First-principles data

We ran PBE0 on Ba2CdTe2F2 [P-4m2, tetragonal] and found that its average volume per atom is 28.6 Å³ per atom.

When Sr2AgGa [P4/mmm, tetragonal] is calculated with SG4, the average volume per atom is 28.5 Å³ per atom.

When Li3AgCl4 [I-42m, tetragonal] is calculated with PBEsol+D3, the average volume per atom is 20.9 Å³ per atom.

We ran HSE06 on TiCoAl2 [Cmmm, orthorhombic] and found that its average volume per atom is 13.5 Å³ per atom.

We ran r2SCAN on CsTlO2 [R-3m, rhombohedral] (under biaxial strain of -0.75% in the (0001) plane) and found that its average volume per atom is 18.1 Å³ per atom.

We ran r2SCAN on ordered CdS0.2Te0.8 [R3m, rhombohedral] (uniaxial strain ε = +1.6% along [1-100]) and found that its average volume per atom is 33.3 Å³ per atom.

When FrRhF6 [R-3, rhombohedral] is calculated with r²SCAN+rVV10, the average volume per atom is 17.2 Å³ per atom.

We ran vdW-DF-cx on Mg4IrCu [I422, tetragonal] (under 5 GPa pressure) and found that its average volume per atom is 17.1 Å³ per atom.

We ran HSE06 on ScIrGa2 [Cmcm, orthorhombic] (under 6 GPa pressure) and found that its average volume per atom is 16.1 Å³ per atom.

We ran PET-OMAD-S (machine-learned potential) on CoGa [R-3m, rhombohedral] and found that its average volume per atom is 11.5 Å³ per atom. Experiment gives CoGa (Pm-3m) a volume of 11.92 Å³/atom (diffraction).

When InBiO2 [P63/mmc, hexagonal] (under biaxial strain of -1.2% in the (11-20) plane) is calculated with HSE06, the average volume per atom is 16.4 Å³ per atom.

When ordered Co5Si0.5Ge0.5 [Imm2, orthorhombic] is calculated with N12, the average volume per atom is 10.6 Å³ per atom.

We ran optB88-vdW on NbGaBr6 [R-3] and found that its average volume per atom is 30.9 Å³ per atom.

We ran r2SCAN on phi-AgIn2 [I4/mcm, tetragonal] and found that its average volume per atom is 22.4 Å³ per atom. When AgIn2 (I4/mcm) is measured, the volume is 22.17 Å³/atom (diffraction).

When rock-salt ScN [Fm-3m] (+3% uniaxial strain along [111]) is calculated with SOGGA, the average volume per atom is 11.3 Å³ per atom. Measurements on unstrained ScN (Fm-3m) find a volume of 11.46 Å³/atom (diffraction).

When ordered Sn0.125Ge0.625Si0.25 [Cmm2, orthorhombic] (under biaxial strain of +4.5% in the (001) plane) is calculated with PBEsol, the average volume per atom is 24.6 Å³ per atom.

When BaPdHgIn [R3m, rhombohedral] is calculated with r²SCAN+SOC, the average volume per atom is 28.8 Å³ per atom.

When KCl2 [I4/mmm, tetragonal] is calculated with PBEsol, the average volume per atom is 31.4 Å³ per atom.

When La3FeRu2Co6 [C2/m, monoclinic] is calculated with HSE12, the average volume per atom is 19.9 Å³ per atom.

We ran PET-MAD-S 1.6 (machine-learned potential) on ordered SnS1.5Se0.5 [Ima2, orthorhombic] and found that its average volume per atom is 24.4 Å³ per atom.

We ran r2SCAN on ordered Ca4Sn0.5Ge0.5P [I4/mmm, tetragonal] (under 2 GPa pressure) and found that its average volume per atom is 28.3 Å³ per atom.

When Ga3Al3Sb4As2 [P3m1] is calculated with PET-OMat-S (machine-learned potential), the average volume per atom is 27.8 Å³ per atom.

When VZn3 [P63/mmc, hexagonal] is calculated with PET-OMat-S (machine-learned potential), the average volume per atom is 14.2 Å³ per atom. When VZn3 (Pm-3m) is measured, the volume is 14.24 Å³/atom (diffraction).

When MnGaSn [I4mm, tetragonal] is calculated with PBEsol, the average volume per atom is 16.5 Å³ per atom.